Calculated properties

RbCrSe2 (P-3m1) | M05 | computed widest gap near the Fermi level 2.130 eV | computed gap between filled and empty levels 2.130 eV | largest spin moment on one atom 3.368 μB
RbNa2Cu3P2 (R-3m), V_P^0, 32 atoms per supercell | HSE06 hybrid DFT | computed widest gap near the Fermi level 1.311 eV | computed gap between filled and empty levels 0.000 eV
HfSnS3Se (Imm2), (110) face, t_film = 15.6 Å | r2SCAN meta-GGA | electron affinity 5.38 eV
TaTe2 (R3m), sheet, 2 layers | rVV10 | computed band gap 0.00 eV [experiment: bulk TaTe2 (C2/m): band gap = 0 eV (metallic, no gap)]
Ag3CdHg2P3S12 (C2) | HSE06 hybrid DFT | formation energy -0.32 eV/atom
WMoGe4, film with its surfaces parallel to the (110) planes, approx. thickness 9 Å, Ti instead of the outermost Mo | DFT (PBEsol) | computed band gap 0.00 eV
Cs2NiBr5 (I4mm), (100) face, t_film = 18.8 Å | r2SCAN+rVV10 | largest spin moment on one atom 0.927 μB
MnZnF4 (P2_1/c) | r2SCAN meta-GGA (remark: not the ground state) | electron effective mass 0.48 m_e
CuCN2 (Cmcm), 2D slab, 1 monolayer | rev-vdW-DF2 | density of states within about 0.4 eV of the Fermi level 0.431 states/eV per atom
TiWNiCu (P4mm) | vdW-DF-cx (remark: doubtful: it includes the strain energy of another functional's geometry) | formation energy 0.01 eV/atom
Mn2SCl2 (C2/m), V_Mn^0, relative to the pure elements, supercell of 30 atoms | OFR2 (remark: doubtful: it includes the strain energy of another functional's geometry) | formation energy 1.82 eV
Cs2N3Br (P4/mbm) | MACE-MPA-0 (machine-learned potential) | elastic constant C44 3.62 GPa | Poisson's ratio (Hill average) 0.301 | longitudinal speed of sound in a polycrystal 2.462 km/s | transverse speed of sound in a polycrystal 1.314 km/s | elastic Debye temperature 139.6 K
KHgC2N2I (Cmcm), Sr substituting for K, 1 in 6 | HSE06 hybrid DFT | computed widest gap near the Fermi level 2.997 eV | computed gap between filled and empty levels 0.000 eV
Cu2InGaSe4 (I-4) | MS2 | formation energy -0.33 eV/atom
Ta3Cr (P4/mmm), (110) face, t_film = 4.5 Å | HSE06 hybrid DFT (remark: doubtful: it includes the strain energy of another functional's geometry) | surface energy 2.84 J/m2
SrCa3Hf4O12 (Pm) | rev-vdW-DF2 | computed widest gap near the Fermi level 4.594 eV | computed gap between filled and empty levels 4.594 eV
Ga5N2P2Sb (R3m), (11-20) face, t_film = 5.5 Å | HISS+SOC (remark: doubtful: this k-mesh is coarse for a metal) | electron affinity 4.19 eV
Mg4Pd2GaAl (P-6m2), (11-20) face, t_film = 6.6 Å | HSE06 hybrid DFT (remark: doubtful: it includes the strain energy of another functional's geometry) | surface energy 1.11 J/m2
Mg2NiS3O (Amm2) | DFT (PBEsol) | volume 15.8 Å³/atom
Ca2GeP2 (Cmc21), (100) surface, 7.6 Å film | WC | ionization potential 2.90 eV
Zn3Ta2O8 (C2/c), Ge_Zn (site 1 of 2), 1 out of 6 | DFT-LDA (remark: doubtful: it includes the strain energy of another functional's geometry) | substitution energy 1.89 eV
Y2ZnIn (P4/mmm), (110) surface, 7.6 Å film | DFT-LDA | work function 3.89 eV
RbCuTe3 (C2/c), (001) face, t_film = 3.8 Å | HSE06+BSE | binding energy of the lowest direct exciton 0.999 eV | energy of the lowest bright exciton 0.681 eV
Be3HgTe3S (R3m) | HSE06 hybrid DFT | electron effective mass 0.17 m_e
Y6CuSe3S2 (C2/m), P_S, 1 out of 8 | r2SCAN meta-GGA | density of states within about 0.4 eV of the Fermi level 0.390 states/eV per atom
Sr2PdAg (Fm-3m), (110) surface, 7.9 Å film | HSE06 hybrid DFT | work function 2.63 eV
MgPb4S2Se3 (R3m) | vdW-DF2 (remark: doubtful: it includes the strain energy of another functional's geometry) | formation energy -0.79 eV/atom
Y8GeAs3Te4 (R-3m), Se substituting for Te (site 1 of 2), 1 in 8 | DFT (PBEsol) | substitution energy -0.68 eV
ZrTiNi2Ge2 (R3m) | N12 | hole mass (harmonic mean over directions) 0.824 m_e
Ag2GeSiS4 (Pmn2_1) | TASK (remark: doubtful) | hole mass (harmonic mean over directions) 0.786 m_e
Co3In2O8 (C2/m), neutral In vacancy, 26-atom cell, from the pure elements | DFT (PBEsol) | formation energy 4.84 eV
Sc3Zn4SnSi (P-6) | MS2 (remark: doubtful: it includes the strain energy of another functional's geometry) | formation energy -0.51 eV/atom